{"formula": "Na3Zn4InF12", "sg": "Pmc2_1", "xc": "r2SCAN+rVV10", "V/N [Å^3/atom]": 12.0}
{"formula": "CaHfGe2Se6", "sg": "R3", "xc": "HSE06+D3", "V/N [Å^3/atom]": 24.9}
{"formula": "Mg4B6O13", "sg": "I-43m", "xc": "DFT-r2SCAN", "V/N [Å^3/atom]": 9.1}
{"formula": "γ-In2Se3", "sg": "P61", "xc": "r2SCAN+rVV10", "V/N [Å^3/atom]": 28.9, "lab value": "volume 28.22 Å³/atom (diffraction)"}
{"formula": "BaCu9Al2", "sg": "I41/amd", "xc": "DFT-r2SCAN", "V/N [Å^3/atom]": 14.8}
{"formula": "ScZrC2", "sg": "R-3m", "xc": "DFT-r2SCAN", "V/N [Å^3/atom]": 13.0}
{"formula": "magnesium orthovanadate", "sg": "Cmce", "xc": "DFT-HSE06", "V/N [Å^3/atom]": 11.0}
{"formula": "CsZnScSeS2", "sg": "Cmc2_1", "xc": "DFT-HSE06", "V/N [Å^3/atom]": 26.4}
{"formula": "Ti7W2C6Sb2", "sg": "C2/m", "xc": "DFT-PBEsol", "V/N [Å^3/atom]": 13.1}
{"formula": "NaCu3Ti4O12", "sg": "P-1", "xc": "DFT-r2SCAN", "V/N [Å^3/atom]": 10.8}
{"formula": "monoclinic gallia", "case": "without spin polarization", "xc": "DFT-r2SCAN", "V/N [Å^3/atom]": 10.5, "lab value": "Ga2O3 (C2/m): volume 10.44 Å³/atom (273 K, diffraction)"}
{"formula": "GeNbSe", "sg": "C2/m", "xc": "r2SCAN+rVV10", "V/N [Å^3/atom]": 18.4}
{"formula": "Cd4Si2O7F2", "sg": "P2_1/c", "xc": "DFT-HSE06", "V/N [Å^3/atom]": 13.2}
{"formula": "Ca3GeO4(O2)", "sg": "Cmc2_1", "xc": "r2SCAN+rVV10", "V/N [Å^3/atom]": 13.0}
{"formula": "BaAc7Sb5Te2Se", "sg": "R3m", "xc": "r2SCAN+rVV10", "V/N [Å^3/atom]": 38.0}
{"formula": "lutetium orthovanadate", "sg": "P2_1/c", "case": "without spin polarization", "xc": "DFT-r2SCAN", "V/N [Å^3/atom]": 12.0, "lab value": "LuVO4 (I41/amd): volume 12.80 Å³/atom (298 K, diffraction)"}
{"formula": "W2Os3Ir3", "sg": "P2_1/m", "xc": "DFT-PBEsol", "V/N [Å^3/atom]": 14.3}
{"formula": "Hf2Re", "sg": "Cmcm", "xc": "DFT-r2SCAN", "V/N [Å^3/atom]": 19.1}
{"formula": "YPaO4", "sg": "R-3m", "xc": "DFT-r2SCAN", "V/N [Å^3/atom]": 13.0}
{"formula": "Zr4C3", "sg": "I4132", "xc": "DFT-r2SCAN", "V/N [Å^3/atom]": 15.0}
{"formula": "K2CuAlP2", "sg": "P-4m2", "xc": "r2SCAN+rVV10", "V/N [Å^3/atom]": 21.1}
{"formula": "Ti5O2", "sg": "C2/c", "xc": "DFT-r2SCAN", "V/N [Å^3/atom]": 12.9}
{"formula": "CdBe4PoTe4", "sg": "Imm2", "xc": "r2SCAN+rVV10", "V/N [Å^3/atom]": 25.0}
{"formula": "BaAgCuSiSe4", "sg": "I-4", "xc": "DFT-r2SCAN", "V/N [Å^3/atom]": 25.0}
{"formula": "MgHfTi2", "sg": "P-3m1", "xc": "DFT-r2SCAN", "V/N [Å^3/atom]": 19.7}
{"formula": "Sc2Ga4O9", "sg": "P-3c1", "xc": "DFT-HSE06", "V/N [Å^3/atom]": 10.6}
{"formula": "Cs7SbTe2", "sg": "Immm", "xc": "r2SCAN+rVV10", "V/N [Å^3/atom]": 53.4}
{"formula": "PbCu4Co6Mn2O16", "sg": "C2/m", "xc": "r2SCAN+U", "V/N [Å^3/atom]": 11.2}
{"formula": "Rh7AsP3", "sg": "P4/nmm", "xc": "DFT-r2SCAN", "V/N [Å^3/atom]": 15.1}
{"formula": "double perovskite Pb2MgTeO6", "sg": "R-3", "xc": "r2SCAN+rVV10", "V/N [Å^3/atom]": 12.6, "lab value": "Pb2MgTeO6 (Fm-3m): volume 12.72 Å³/atom (diffraction)"}
{"formula": "Ag2Ru2O7", "sg": "Fd-3m", "xc": "DFT-r2SCAN", "V/N [Å^3/atom]": 11.7}
{"formula": "B144O23S", "sg": "P3m1", "case": "no spin", "xc": "DFT-r2SCAN", "V/N [Å^3/atom]": 7.4}